Calculated properties

According to PET-OMat-S (machine-learned potential), InTlPAs (Pmm2) has a cell volume per atom of 29 Å³ per atom. According to PBE, Co₄RuSi₁₀ (I4/mmm) has a cell volume per atom of 13 Å³ per atom. At the PBEsol level, LaNd3Zr4O14 (R-3m) (-1.5% biaxial strain in the (11-20) plane) shows a cell volume per atom of 13 Å³ per atom. According to optB88-vdW, Ga₃InSeS₃ (P3m1) (biaxially strained by +0.8% in the (0001) plane) has a cell volume per atom of 25 Å³ per atom. At the r²SCAN level, CuAl5 (P-3m1) shows a cell volume per atom of 15 Å³ per atom. At the PBEsol level, half-Heusler MnNiSb (F4̄3m) (under 5 GPa pressure) shows a cell volume per atom of 16 Å³ per atom. As measured, MnNiSb (F-43m) at ambient pressure has a volume of 17.23 Å³/atom (diffraction). At the PBE level, Re₃B (Cmcm) (+1% uniaxial strain parallel to [100]) shows a cell volume per atom of 13 Å³ per atom. Measurements on unstrained Re3B (Cmcm) find a volume of 12.21 Å³/atom (diffraction). According to LDA, ZnCa₄O₅ (I4/mmm) has a cell volume per atom of 13 Å³ per atom. According to PET-OMat-S (machine-learned potential), TiFeBiPbO₆ (Imm2) (biaxially strained by +3% in the (001) plane) has a cell volume per atom of 14 Å³ per atom. According to LDA, PbGeO₃ (Pm3̄m) has a cell volume per atom of 11 Å³ per atom. When PbGeO3 (R-3) is measured, the volume is 17.08 Å³/atom (293 K, diffraction). At the PET-OMAD-S+D3(BJ) (machine-learned potential) level, Al₄Se₃S (P3m1) shows a cell volume per atom of 23 Å³ per atom. At the MACE-MPA-0 (machine-learned potential) level, MoNb (R3̄m) shows a cell volume per atom of 17 Å³ per atom. At the PBEsol level, MnPbCa₂O₆ (I4/m) shows a cell volume per atom of 12 Å³ per atom. According to MACE-MPA-0 (machine-learned potential), Au₃RbPI (P3m1) has a cell volume per atom of 35 Å³ per atom. At the r²SCAN level, Al₅Cu₄Ag (C2/m) (+2.4% uniaxial strain parallel to [010]) shows a cell volume per atom of 15 Å³ per atom. At the PET-OMat-S (machine-learned potential) level, Tl₂Sc₃La₃C₂ (P4̄m2) (biaxially strained by -1.5% in the (001) plane) shows a cell volume per atom of 23 Å³ per atom. According to PBEsol, Al₅Pt (P4/mmm) has a cell volume per atom of 16 Å³ per atom. According to PET-OMat-S (machine-learned potential), TaAlO₂Se₂ (Cmmm) has a cell volume per atom of 16 Å³ per atom. At the PBE level, W₅TiN₆ (P3̄1m) shows a cell volume per atom of 10 Å³ per atom. According to PBEsol, zinc blende AlSb has a cell volume per atom of 29 Å³ per atom. In experiments on it, the volume is 28.86 Å³/atom (diffraction). At the PBE level, CdCoO2 (P-4m2) (remark: not the ground state) shows a cell volume per atom of 14 Å³ per atom. According to WC, 2H-GeC (under 3 GPa pressure) has a cell volume per atom of 12 Å³ per atom. According to PBE, WTiLi₂O₆ (R3) (+2.4% uniaxial strain parallel to [0001]) has a cell volume per atom of 10 Å³ per atom. According to PW91, Zn₂HgCdS₄ (P3m1) has a cell volume per atom of 23 Å³ per atom. At the PBEsol level, AlInN₂ (P3m1) (biaxially strained by -0.8% in the (0001) plane) shows a cell volume per atom of 13 Å³ per atom. According to PET-MAD-S 1.6 (machine-learned potential), TiWGe₂ (Pmm2) (-1.5% uniaxial strain parallel to [001]) has a cell volume per atom of 16 Å³ per atom. According to PBE, FeMgO₃ (R3̄) (biaxially strained by +2% in the (0001) plane) has a cell volume per atom of 10 Å³ per atom. According to PBE+U, NiTmO₃ (Pnma) has a cell volume per atom of 11 Å³ per atom. In the lab, NiTmO3 (P21/c) shows a volume of 10.44 Å³/atom (diffraction). According to PBEsol, RuZrN₂ (R3̄m) has a cell volume per atom of 10 Å³ per atom. According to PET-MAD-S 1.6 (machine-learned potential), Laves phase Bi₂K (biaxially strained by +3.6% in the (001) plane) has a cell volume per atom of 37 Å³ per atom. According to PET-OMat-S (machine-learned potential), CuIn₂P (Cmcm) has a cell volume per atom of 22 Å³ per atom. At the WC level, Al₂Ru₄NbTi (P4/mmm) (biaxially strained by +2% in the (001) plane) shows a cell volume per atom of 14 Å³ per atom.